Within r2SCAN+SOC, a neutral Ge vacancy (next to 2 Ge, 4 Ir and 2 Ni) in IrNiGe2 (space group Pmc21) (32-atom cell) is found to have a density of states within about 0.4 eV of the Fermi energy of 0.377 states/eV per atom.
Gallium incorporated on the vanadium sublattice ($\mathrm{Ga_{V}}$) in wolframite-type indium vanadate (space group No. 13) (1 in 4) was studied in rev-vdW-DF2+U, where its calculated occupied-unoccupied gap equals 0.000 eV.
Within PBEsol, chlorine incorporated on the selenium sublattice ($\mathrm{Cl_{Se}}$) (site 2 of 2) in IrLa$_{6}$P$_{2}$Se$_{3}$ (space group No. 2) (1 in 9) is found to have a substitution energy E$_{sub}$ of 0.20 eV.
CdSn$_{3}$Te$_{4}$ (space group No. 65) was studied in PET-OMAD-S (machine-learned potential), where its bulk modulus equals 43 GPa.
Within r2SCAN, zinc incorporated on the gallium sublattice ($\mathrm{Zn_{Ga}}$) in Ga$_{3}$Sc$_{10}$As$_{3}$ (space group No. 189) (1 in 6) is found to have a unit-cell edge length a of 7.929 Å, a c-axis length of 5.915 Å, an average distance from the dopant site to its 11 nearest neighbors of 2.986 Å and a volumetric strain based on volume per atom of 0.060 %.
Antimony incorporated on the silicon sublattice ($\mathrm{Sb_{Si}}$) in ordered Si$_{0.5}$Ge$_{0.5}$ (space group No. 51) (1 in 16) was studied in r2SCAN, where its unit-cell edge length a equals 3.939 Å, its length of lattice vector b equals 3.940 Å, its c-axis length equals 5.586 Å, its average distance from the dopant site to its 4 nearest neighbors equals 2.607 Å and its volumetric strain based on volume per atom equals 1.619 %.
RhCoRu (space group No. 25) was studied in PBEsol, where its density of states within about 0.4 eV of the Fermi energy equals 1.330 states/eV per atom, its spin polarization near E$_{F}$ equals -9.37 % and its maximum site-projected spin moment equals 1.308 Bohr magnetons.
Ru substituting for Ir in LiSr3IrO6 (space group R-3c) (1 in 4) was studied in TM (remark: doubtful: it includes the strain energy of another functional's geometry), where its substitution energy E$_{sub}$ equals -0.97 eV.
SnPbO3 (space group R-3) was studied in r2SCAN-L, where its calculated band-gap energy equals 3.21 eV. In experiments on SnPbO3 (Fd-3m), the band gap is 2.8 eV (powder, UV-vis diffuse reflectance).
Within r2SCAN, Al$_{5}$CuCo (space group No. 160) is found to have a total magnetic moment per atom of 0.13 μB/atom.
Sn$_{8}$AuAg (space group No. 13) was studied in r2SCAN, where its density of states within about 0.4 eV of the Fermi energy equals 0.408 states/eV per atom.
Within PET-OMAD-S (machine-learned potential), Mg4Rh5Ge (space group P4/mmm) (remark: without LO-TO splitting) is found to have a highest Γ-point phonon frequency of 331 cm⁻¹.